| formula | space group | theory | remark | result | measured |
|---|---|---|---|---|---|
| tetragonal Na3SbS4 | P-421c | DFT-PBE | the highest polar mode's | TO phonon wavenumber at the Brillouin zone centre 373 cm^-1 | - |
| γ-CuTi-type TiAg | - | LAK | - | lattice parameter a 2.948 angstrom; c-axis lattice parameter 8.464 angstrom | a = 4.11 Å (tP4) |
| zinc hexathiohypodiphosphate | C2/m | revPBE+D3 | - | lattice parameter a 5.887 angstrom; length of lattice vector b 10.201 angstrom; c-axis lattice parameter 6.499 angstrom; unit cell parameter beta 107.38 degrees | a = 5.97 Å (on the paper's own axes) |
| titanium mononitride | - | revTPSS | the same as without the splitting, since it is a metal in revTPSS | ω_max(Γ) with LO-TO splitting 545 cm^-1 | - |
| C15 LaRh₂ | Fd3̄m | r2SCAN0 | - | net magnetic moment μ 0.00 μ_B/atom | - |
| Sr3Ga3TaSi2O14 | P321 | DFT-PBE | - | volume 13.6 Å³/atom | volume = 13.15 Å³/atom (diffraction) |
| monoclinic cadmium metasilicate | - | DFT-r2SCAN | - | formation energy from the elements -2.38 eV per atom | formation enthalpy = -1189 kJ/mol (monoclinic, 298 K) |
| spinel ZnCr2S4 | Fd-3m | rev-vdW-DF2 | - | elastic stiffness c33 134 GPa; elastic stiffness c44 45.1 GPa; elastic stiffness c66 45.1 GPa | - |